GW (G0W0@PBE) gives SnCO₄ (I4̄) (-1.2% (001) biaxial strain) a calculated minimum direct band gap of 5.245 eV.

PBEsol gives KLaHf2O6 (P4/mmm) a volume per atom of 13.6 A^3/atom.

PBE gives TiWAl₂Co₂ (P4̄m2) a near-Fermi-level density of states (DOS, window half-width ≈ 0.4 eV) of 0.970 states/eV per atom, a near-EF spin polarization of -3.38 %, a largest local magnetic moment (spin contribution) of 0.312 Bohr magnetons and a relative energy E_rel (reference: Imm2 ordering) of 73.44 meV per atom.

PBEsol predicts that copper(I) tetrachloroaluminate (Cmmm) (at a pressure of 6 GPa) has a unit cell dimension b of 8.164 Å, a cell length c of 3.441 Å, a calculated density of 3.593 g cm⁻³, a mean nearest-neighbour distance of 2.289 Å and an average nearest-neighbor distance at the 6-coordinate Al site of 2.304 Å.

PBEsol predicts that SnSi6C7 (R3m) (+2.4% uniaxial strain along [0001]) has a calculated bandgap energy of 0.34 eV.

GLLB-SC predicts that Tl₂As₂SnS₆ (P3̄) (+1.2% (0001) biaxial strain) has a me* of 0.40 m0.

MACE-MPA-0 (machine-learned potential) gives YSc₂Al₂P₅ (R3m) a shear modulus (VRH average) of 49.41 GPa, a VRH-averaged elastic modulus E of 126.2 GPa, a second-order elastic constant C11 of 164.0 GPa, a second-order elastic constant C12 of 59.12 GPa, a second-order elastic constant C13 of 58.31 GPa and a second-order elastic constant C33 of 167.9 GPa.

revTPSS gives HgAgBrI (P3m1) (at a pressure of 1.5 GPa) (remark: doubtful) a near-Fermi-level density of states (DOS, window half-width ≈ 0.4 eV) of 0.504 states/eV per atom.

PET-OMat-S (machine-learned potential) gives NiZnSn₂ (P3̄m1) (at a pressure of 5 GPa) a volume per atom of 18.6 A^3/atom.

rev-vdW-DF2 gives CdSn2GeO4 (Cm) an average nearest-neighbor distance at the 2-coordinate Cd site of 2.292 Å.

HSE06@PBE predicts that RbYOSe (Pmm2) (constrained to the RbYOS lattice) has a calculated minimum direct band gap of 1.801 eV.

In experiments on SiO2 (amorphous), the electron mass is 0.5 m_e (film, tunnelling effective mass, thermally grown thin oxide, Fowler-Nordheim tunnelling). PBE gives high quartz (silica) (+1.5% (0001) biaxial strain) a me* of 0.52 m0.

Experiment gives LiGaS2 (Pna21) a volume of 19.90 Å³/atom (diffraction). PET-OMAD-S (machine-learned potential) predicts that lithium thiogallate (Pmmm) has a volume per atom of 21.3 A^3/atom.

PBEsol gives AlSc₂N₃ (P3̄m1) a shear modulus (VRH average) of 157.5 GPa, a VRH-averaged elastic modulus E of 383.1 GPa, a second-order elastic constant C11 of 451.6 GPa, a second-order elastic constant C12 of 124.8 GPa and a second-order elastic constant C13 of 97.48 GPa.

SevenNet-l3i5 (machine-learned potential) predicts that InAg₇O₄ (C2/m) (remark: doubtful: it relaxed to a cell whose proportions differ from the given one's by over 8%) has a volume per atom of 18.9 A^3/atom.

PBE predicts that ScGaBiAlO₆ (R3) has a calculated minimum direct band gap of 3.188 eV.

In experiments on KCl (Fm-3m), the highest zone-centre phonon is 145.4 cm⁻¹. CHGNet 0.3.0 (machine-learned potential) gives rock-salt potassium chloride (remark: without LO-TO splitting) a highest Γ-point phonon frequency of 119 cm-1.

PBEsol predicts that TiNbCN (R3m) has a formation energy of -1.22 eV/atom.

PBE+D3 gives Ge₃Si₃N₈ (Pm) (+2% biaxial strain in (010), no Poisson relaxation) a calculated minimum direct band gap of 3.024 eV.

PBE gives NbRu₃O₈ (Cmmm) (at a pressure of 6 GPa) a calculated bandgap energy of 0.00 eV.

rev-vdW-DF2 gives TiPt3Se8 (C2/m) (+2.4% biaxial strain in the (100) plane) a near-Fermi-level density of states (DOS, window half-width ≈ 0.4 eV) of 0.364 states/eV per atom, a strain energy per atom of 10.11 meV per atom and a mean in-plane stress σ∥ (positive = tensile) of 3.155 GPa.

r2SCAN predicts that NbTi₂Si₂Ge (P2/m) (+1.5% (001) biaxial strain) has a volume per atom of 15.8 A^3/atom.

PBE predicts that BaFe₄Cu₅Sn₄ (I4/mcm) has a formation energy of -0.05 eV/atom.

PBEsol gives Hf₄TiN₅ (R3̄m) a calculated density of 12.57 g cm⁻³, a mean nearest-neighbour distance of 2.215 Å, an a-axis lattice constant of 3.149 Å and an average nearest-neighbor distance at the 6-coordinate Hf site of 2.236 Å.

PBEsol predicts that TaNb2AsO10 (P4mm) has a me* of 0.38 m0.

RPBE gives Nb₃W₃C₂N₄ (Cm) a near-Fermi-level density of states (DOS, window half-width ≈ 0.4 eV) of 0.176 states/eV per atom.

PBEsol predicts that Li₂Zn (P6/mmm) has a formation energy of -0.11 eV/atom.

r2SCAN predicts that Ba₂TiSnO₆ (P4/mmm) (-0.8% (100) biaxial strain) (remark: doubtful) has a mh* (harmonic average over directions) of 1.214 m0.

When PbSb2O6 (P-31m) is measured, the volume is 14.49 Å³/atom (diffraction). r2SCAN predicts that rosiaite (lead metaantimonate) has a volume per atom of 14.7 A^3/atom.

MACE-MPA-0 (machine-learned potential) gives Hf₃Ta₃Al₂C₄ (P3m1) a lowest q = 0 optical phonon frequency ν_opt (minus sign if imaginary) of 39.64 cm-1.

PBEsol predicts that CdZn2O3 (Imm2) (+0.75% biaxial strain in the (001) plane) has a volume per atom of 13.1 A^3/atom.

PBEsol predicts that Ti₃V₂CN₄ (R3m) has a volume per atom of 9.0 A^3/atom.